crystal  symmetry  system  theory  remark  result  measured
Cu3Te2  P4mm  +3% biaxial strain in the (001) plane  PBEsol  -  strain along the (001) plane normal -2.788 %  -
C4Mo3Si  P-43m  -  SevenNet-l3i5 (machine-learned potential)  -  lowest optical phonon frequency at Γ (imaginary shown as negative) 92.60 cm-1  -
coloradoite (HgTe)  -  uniaxial strain ε = +1.6% along [001]  r2SCAN  without LO-TO splitting  ω_max(Γ) 103 cm-1  HgTe (zinc blende, F-43m): highest zone-centre phonon 116 cm⁻¹ (film, 1.5 K, resonant Raman scattering)
GeO2  P6422  -  rigid-ion Morse (force field)  -  cell volume per atom 17.1 Å³/atom  GeO2 (P42/mnm): volume 9.22 Å³/atom (diffraction)
Ag3AsSe3  R3c  -  PBE  -  formation energy from the elements -0.09 eV atom⁻¹  formation enthalpy -101.8 kJ/mol (powder, 298 K, EMF with solid electrolyte)
S5Se3Sn4  Cm  uniaxial strain ε = -1.6% along [100]  PBEsol  -  E_strain 1.301 meV/atom; longitudinal stress in uniaxial tension (+) or compression (−) -1.029 GPa  -
MoReS4  P-6m2  -  rev-vdW-DF2  -  cell volume per atom 17.6 Å³/atom  -
rhombohedral Ba2BiO6Ta  -  uniaxial strain ε = +2% along [0001]  PBE0@PBE  -  theoretical bandgap energy 4.42 eV  Ba2BiO6Ta (R-3): band gap 3.2 eV (film, 40 nm, optical absorption)